First-principles data

IrCu (P4/mmm) / MACE-MPA-0 (machine-learned potential) / volume 13.3 Å3/atom
BeTeO4 (I-4) / DFT-LDA / volume 14.1 Å3/atom
ordered Cd0.25Hg0.25Zn0.5S (P3m1) / MACE-MPA-0 (machine-learned potential) / volume 23.3 Å3/atom
wurtzite InP (P63mc) / GGA-PBE / volume 26.4 Å3/atom; vs experiment: InP (F-43m): volume = 25.03 Å³/atom (diffraction)